We ran r²SCAN+rVV10 on LiAsTe2 (R-3m) and found that its volume is 25 Å³/atom.
We ran r2SCAN meta-GGA on sodium lithium sulfate (P6$_3$) and found that its volume is 13 Å³/atom. Experimentally, NaLiSO4 (P31c) has a volume of 11.83 Å³/atom (296 K, diffraction).
When Ti$_2$SbS (P6$_3$/mmc) is calculated with r2SCAN meta-GGA, the volume is 18 Å³/atom.
When RbBiS$_2$ (R-3m) is calculated with r2SCAN meta-GGA, the volume is 29 Å³/atom.
When Th$_3$InN (Pm-3m) is calculated with r2SCAN meta-GGA, the volume is 25 Å³/atom.
We ran r²SCAN+rVV10 on K3Li2Th3P4 (P-3m1) and found that its volume is 30 Å³/atom.
We ran r²SCAN+rVV10 on K$_2$TlCl$_3$ (C2/m) and found that its volume is 26 Å³/atom.
When NaCu$_2$SbS$_4$ (I-42m) is calculated with r2SCAN meta-GGA, the volume is 22 Å³/atom.
When LaMgSiB$_3$ (P4/mmm) is calculated with r2SCAN meta-GGA, the volume is 15 Å³/atom.
When BaTeO3 (R3m) is calculated with DFT (PBE), the volume is 19 Å³/atom. When BaTeO3 (P21/m) is measured, the volume is 18.76 Å³/atom (diffraction).
When KNa$_2$BN$_2$ (I4/mmm) is calculated with HSE06 hybrid DFT, the volume is 15 Å³/atom.
When zinc-blende beryllium telluride is calculated with r²SCAN+rVV10, the volume is 23 Å³/atom.
We ran r²SCAN+rVV10 on Rb$_2$HfBr$_6$ (P6$_3$mc) and found that its volume is 33 Å³/atom.
When LuCuTe2 (P21/m) is calculated with r²SCAN+rVV10, the volume is 26 Å³/atom.
We ran DFT (PBEsol) on Sr$_3$Ge$_2$C$_6$H$_3$ (R3m) and found that its volume is 15 Å³/atom.
When ScHTeS (Cmc2$_1$) is calculated with HSE06+D3, the volume is 24 Å³/atom.